Simulation summary

NiPtRh2Sc4 [No. 166] was studied in r2SCAN, where its plasma frequency ωp equals 3.87 eV, its Fermi-surface rms average of vF equals 4.50 ×10⁵ m/s, its ρ0λ product equals 15.8 ×10⁻¹⁶ Ω m², its min. plasma freq. equals 3.71 eV, its maximum plasma frequency equals 3.95 eV and its ρ0λ along the best axis equals 15.6 ×10⁻¹⁶ Ω m².
Within r2SCAN, ScTa4C4 [I4/m] is found to have a plasma frequency ωp of 4.09 eV, a Fermi-surface rms average of vF of 6.81 ×10⁵ m/s, a ρ0λ product of 20.8 ×10⁻¹⁶ Ω m², a min. plasma freq. of 3.07 eV, a maximum plasma frequency of 5.59 eV and a ρ0λ along the best axis of 11.9 ×10⁻¹⁶ Ω m².
HfNa3Np2S6 [No. 12] was studied in r2SCAN, where its plasma frequency ωp equals 1.62 eV, its Fermi-surface rms average of vF equals 2.69 ×10⁵ m/s, its ρ0λ product equals 54.8 ×10⁻¹⁶ Ω m², its min. plasma freq. equals 0.97 eV, its maximum plasma frequency equals 1.97 eV and its ρ0λ along the best axis equals 37.3 ×10⁻¹⁶ Ω m².
HfPtSc [No. 62] was studied in r2SCAN, where its plasma frequency ωp equals 2.35 eV, its Fermi-surface rms average of vF equals 2.85 ×10⁵ m/s, its ρ0λ product equals 29.4 ×10⁻¹⁶ Ω m², its min. plasma freq. equals 2.07 eV, its maximum plasma frequency equals 2.66 eV and its ρ0λ along the best axis equals 26.5 ×10⁻¹⁶ Ω m².
In3Ni12W [No. 123] was studied in r2SCAN, where its plasma frequency ωp equals 2.13 eV, its Fermi-surface rms average of vF equals 2.25 ×10⁵ m/s, its ρ0λ product equals 30.8 ×10⁻¹⁶ Ω m², its min. plasma freq. equals 1.33 eV, its maximum plasma frequency equals 2.43 eV and its ρ0λ along the best axis equals 23.8 ×10⁻¹⁶ Ω m².
AuPd2Sr6 [No. 162] was studied in r2SCAN, where its plasma frequency ωp equals 2.16 eV, its Fermi-surface rms average of vF equals 3.46 ×10⁵ m/s, its ρ0λ product equals 39.8 ×10⁻¹⁶ Ω m², its min. plasma freq. equals 1.90 eV, its maximum plasma frequency equals 2.27 eV and its ρ0λ along the best axis equals 37.8 ×10⁻¹⁶ Ω m².
InPd2 [No. 62] was studied in r2SCAN, where its plasma frequency ωp equals 5.16 eV, its Fermi-surface rms average of vF equals 6.44 ×10⁵ m/s, its ρ0λ product equals 13.3 ×10⁻¹⁶ Ω m², its min. plasma freq. equals 3.58 eV, its maximum plasma frequency equals 6.31 eV and its ρ0λ along the best axis equals 10.4 ×10⁻¹⁶ Ω m².
Within r2SCAN, AlN3Y4 [No. 194] is found to have a plasma frequency ωp of 3.46 eV, a Fermi-surface rms average of vF of 5.61 ×10⁵ m/s, a ρ0λ product of 23.7 ×10⁻¹⁶ Ω m², a min. plasma freq. of 1.03 eV, a maximum plasma frequency of 4.17 eV and a ρ0λ along the best axis of 16.4 ×10⁻¹⁶ Ω m².
Within r2SCAN, FeRu4Zr5 [No. 123] is found to have a plasma frequency ωp of 3.52 eV, a Fermi-surface rms average of vF of 4.96 ×10⁵ m/s, a ρ0λ product of 22.0 ×10⁻¹⁶ Ω m², a min. plasma freq. of 2.52 eV, a maximum plasma frequency of 3.93 eV and a ρ0λ along the best axis of 17.7 ×10⁻¹⁶ Ω m².
Within r2SCAN, TiFe6Ge6 [P6/mmm] is found to have a plasma frequency ωp of 0.76 eV, a Fermi-surface rms average of vF of 1.70 ×10⁵ m/s, a ρ0λ product of 187 ×10⁻¹⁶ Ω m², a min. plasma freq. of 0.69 eV, a maximum plasma frequency of 0.86 eV and a ρ0λ along the best axis of 150 ×10⁻¹⁶ Ω m².
Ga2Pt8Sb [No. 12] was studied in r2SCAN, where its plasma frequency ωp equals 4.36 eV, its Fermi-surface rms average of vF equals 5.03 ×10⁵ m/s, its ρ0λ product equals 14.6 ×10⁻¹⁶ Ω m², its min. plasma freq. equals 4.03 eV, its maximum plasma frequency equals 4.88 eV and its ρ0λ along the best axis equals 12.3 ×10⁻¹⁶ Ω m².
In experiments on NbSe2 (P63/mmc), the plasma energy is 2.71 eV (in the basal plane, conductivity sum rule to 8). 4Ha-NbSe2 was studied in r2SCAN+rVV10, where its plasma frequency ωp equals 2.85 eV, its Fermi-surface rms average of vF equals 3.34 ×10⁵ m/s, its ρ0λ product equals 23.6 ×10⁻¹⁶ Ω m², its min. plasma freq. equals 1.10 eV, its maximum plasma frequency equals 3.40 eV and its ρ0λ along the best axis equals 16.6 ×10⁻¹⁶ Ω m².
Within r2SCAN, YbRh [Pm-3m] is found to have a plasma frequency ωp of 4.87 eV, a Fermi-surface rms average of vF of 2.91 ×10⁵ m/s, a ρ0λ product of 10.3 ×10⁻¹⁶ Ω m² and a degree of transport spin polarisation of 49 %.
Within r2SCAN, HfIr2Au [P4/mmm] is found to have a plasma frequency ωp of 4.32 eV, a Fermi-surface rms average of vF of 3.81 ×10⁵ m/s, a ρ0λ product of 11.3 ×10⁻¹⁶ Ω m², a min. plasma freq. of 3.85 eV, a maximum plasma frequency of 4.53 eV and a ρ0λ along the best axis of 10.5 ×10⁻¹⁶ Ω m².
Within r2SCAN, LaRh3Sb [Imma] is found to have a plasma frequency ωp of 3.57 eV, a Fermi-surface rms average of vF of 4.61 ×10⁵ m/s, a ρ0λ product of 18.7 ×10⁻¹⁶ Ω m², a min. plasma freq. of 3.28 eV, a maximum plasma frequency of 3.95 eV and a ρ0λ along the best axis of 16.3 ×10⁻¹⁶ Ω m².
SeTe3 [No. 123] was studied in r2SCAN+rVV10, where its plasma frequency ωp equals 10.17 eV, its Fermi-surface rms average of vF equals 14.7 ×10⁵ m/s, its ρ0λ product equals 7.08 ×10⁻¹⁶ Ω m², its min. plasma freq. equals 9.97 eV, its maximum plasma frequency equals 10.27 eV and its ρ0λ along the best axis equals 6.98 ×10⁻¹⁶ Ω m².
Ag9In2Sr3 [No. 71] was studied in r2SCAN, where its plasma frequency ωp equals 4.16 eV, its Fermi-surface rms average of vF equals 5.88 ×10⁵ m/s, its ρ0λ product equals 18.5 ×10⁻¹⁶ Ω m², its min. plasma freq. equals 3.58 eV, its maximum plasma frequency equals 4.92 eV and its ρ0λ along the best axis equals 13.8 ×10⁻¹⁶ Ω m².
Within r2SCAN, Ca2PdZn7 [P-4m2] is found to have a plasma frequency ωp of 5.79 eV, a Fermi-surface rms average of vF of 7.86 ×10⁵ m/s, a ρ0λ product of 12.1 ×10⁻¹⁶ Ω m², a min. plasma freq. of 3.84 eV, a maximum plasma frequency of 6.54 eV and a ρ0λ along the best axis of 9.60 ×10⁻¹⁶ Ω m².
La3Zn4Zr [No. 123] was studied in r2SCAN, where its plasma frequency ωp equals 3.28 eV, its Fermi-surface rms average of vF equals 3.28 ×10⁵ m/s, its ρ0λ product equals 16.9 ×10⁻¹⁶ Ω m², its min. plasma freq. equals 2.23 eV, its maximum plasma frequency equals 3.69 eV and its ρ0λ along the best axis equals 13.8 ×10⁻¹⁶ Ω m².
hcp Cd was studied in r2SCAN, where its plasma frequency ωp equals 7.87 eV, its Fermi-surface rms average of vF equals 15.3 ×10⁵ m/s, its ρ0λ product equals 12.5 ×10⁻¹⁶ Ω m², its min. plasma freq. equals 7.76 eV, its maximum plasma frequency equals 8.07 eV and its ρ0λ along the best axis equals 12.5 ×10⁻¹⁶ Ω m².
Within r2SCAN, Al12GaMg16 [No. 217] is found to have a plasma frequency ωp of 4.45 eV, a Fermi-surface rms average of vF of 6.96 ×10⁵ m/s and a ρ0λ product of 19.2 ×10⁻¹⁶ Ω m².
Within r2SCAN, Ca3Mg2Ag4 [C2/m] is found to have a plasma frequency ωp of 4.95 eV, a Fermi-surface rms average of vF of 6.76 ×10⁵ m/s, a ρ0λ product of 14.7 ×10⁻¹⁶ Ω m², a min. plasma freq. of 3.81 eV, a maximum plasma frequency of 5.69 eV and a ρ0λ along the best axis of 11.6 ×10⁻¹⁶ Ω m².
AgMg4Y [No. 51] was studied in r2SCAN, where its plasma frequency ωp equals 3.98 eV, its Fermi-surface rms average of vF equals 5.36 ×10⁵ m/s, its ρ0λ product equals 18.0 ×10⁻¹⁶ Ω m², its min. plasma freq. equals 3.32 eV, its maximum plasma frequency equals 4.71 eV and its ρ0λ along the best axis equals 14.1 ×10⁻¹⁶ Ω m².
AgSi3Y2 [No. 44] was studied in r2SCAN, where its plasma frequency ωp equals 3.76 eV, its Fermi-surface rms average of vF equals 5.91 ×10⁵ m/s, its ρ0λ product equals 21.7 ×10⁻¹⁶ Ω m², its min. plasma freq. equals 3.00 eV, its maximum plasma frequency equals 4.40 eV and its ρ0λ along the best axis equals 15.6 ×10⁻¹⁶ Ω m².
Within r2SCAN, B3V [No. 166] is found to have a plasma frequency ωp of 2.40 eV, a Fermi-surface rms average of vF of 3.74 ×10⁵ m/s, a ρ0λ product of 35.3 ×10⁻¹⁶ Ω m², a min. plasma freq. of 2.22 eV, a maximum plasma frequency of 2.73 eV and a ρ0λ along the best axis of 33.3 ×10⁻¹⁶ Ω m².
La6P2SbTe3 [No. 12] was studied in r2SCAN+rVV10, where its plasma frequency ωp equals 2.49 eV, its Fermi-surface rms average of vF equals 4.44 ×10⁵ m/s, its ρ0λ product equals 37.4 ×10⁻¹⁶ Ω m², its min. plasma freq. equals 2.16 eV, its maximum plasma frequency equals 2.89 eV and its ρ0λ along the best axis equals 27.8 ×10⁻¹⁶ Ω m².
Within r2SCAN+rVV10, BiIn2SbTe4 [No. 10] is found to have a plasma frequency ωp of 1.14 eV, a Fermi-surface rms average of vF of 6.18 ×10⁵ m/s, a ρ0λ product of 256 ×10⁻¹⁶ Ω m², a min. plasma freq. of 0.97 eV, a maximum plasma frequency of 1.22 eV and a ρ0λ along the best axis of 218 ×10⁻¹⁶ Ω m².
Within r2SCAN, CuEuP [No. 194] is found to have a plasma frequency ωp of 1.75 eV, a Fermi-surface rms average of vF of 2.51 ×10⁵ m/s, a ρ0λ product of 43.3 ×10⁻¹⁶ Ω m², a min. plasma freq. of 1.16 eV, a maximum plasma frequency of 1.98 eV and a ρ0λ along the best axis of 34.3 ×10⁻¹⁶ Ω m².
Cs2In2Cl5 [Imma] was studied in r2SCAN+rVV10, where its plasma frequency ωp equals 2.07 eV, its Fermi-surface rms average of vF equals 7.97 ×10⁵ m/s, its ρ0λ product equals 92.5 ×10⁻¹⁶ Ω m², its min. plasma freq. equals 0.94 eV, its maximum plasma frequency equals 2.48 eV and its ρ0λ along the best axis equals 64.8 ×10⁻¹⁶ Ω m².
AlCu2Se4Sr [No. 121] was studied in r2SCAN, where its plasma frequency ωp equals 1.93 eV, its Fermi-surface rms average of vF equals 2.55 ×10⁵ m/s, its ρ0λ product equals 38.0 ×10⁻¹⁶ Ω m², its min. plasma freq. equals 1.59 eV, its maximum plasma frequency equals 2.08 eV and its ρ0λ along the best axis equals 33.0 ×10⁻¹⁶ Ω m².
Within r2SCAN, Cr4TiW [No. 216] is found to have a plasma frequency ωp of 4.08 eV, a Fermi-surface rms average of vF of 3.01 ×10⁵ m/s and a ρ0λ product of 9.68 ×10⁻¹⁶ Ω m².
Y2NiPt4Si3 [P-4m2] was studied in r2SCAN, where its plasma frequency ωp equals 3.95 eV, its Fermi-surface rms average of vF equals 4.12 ×10⁵ m/s, its ρ0λ product equals 13.8 ×10⁻¹⁶ Ω m², its min. plasma freq. equals 2.14 eV, its maximum plasma frequency equals 4.59 eV and its ρ0λ along the best axis equals 10.4 ×10⁻¹⁶ Ω m².